Computed values

At the HSE06 level, the (010) facet of Mn<sub>5</sub>FeCo<sub>6</sub> in Cmmm (11.9 Å thin film) shows a calculated band gap of 0.00 eV.
According to HISS, the (100) facet of CaWO<sub>4</sub> in I4<sub>1</sub>/amd (11.0 Å thin film) has a calculated band gap of 6.76 eV.
At the HSE06 level, In<sub>3</sub>AlN<sub>3</sub>P in P3m1 shows a calculated band gap of 0.00 eV.
At the WC level, the (010) facet of GdSn<sub>2</sub> in Cmcm (8.1 Å thin film) shows a calculated band gap of 0.00 eV.
According to r²SCAN, Rb<sub>2</sub>PdSSe in Cmc2<sub>1</sub> has a calculated band gap of 1.24 eV.
According to HSE12, TiCu<sub>2</sub> in P6<sub>3</sub>/mmc has a calculated band gap of 0.00 eV.
At the HSE12 level, the (11-20) facet of LiO in P-6m2 (9.3 Å thin film) shows a calculated band gap of 4.34 eV. In the lab, bulk LiO (P63/mmc) shows an optical gap of 3.0 eV (powder, 295 K, UV/Vis diffuse reflectance).
At the HSE06 level, PbAt<sub>2</sub> in Cmc2<sub>1</sub> shows a calculated band gap of 2.14 eV.
At the HSE06 level, the (001) facet of CsTiTe<sub>2</sub> in C2/c (11.8 Å thin film) shows a calculated band gap of 1.18 eV.
At the LDA level, the (10-10) facet of Rb<sub>2</sub>NaRhCl<sub>6</sub> in P-3m1 (18.0 Å thin film) shows a calculated band gap of 1.69 eV.
At the mBEEF level, the (110) facet of Al<sub>2</sub>SiTe in I-42d (10.5 Å thin film) shows a calculated band gap of 0.82 eV.
At the HSE06 level, a (110) film of BaGa2Al4 (about 9 Å thick (on the ordered crystal's own axes), with In for the outermost Ga) shows a calculated band gap of 0.00 eV.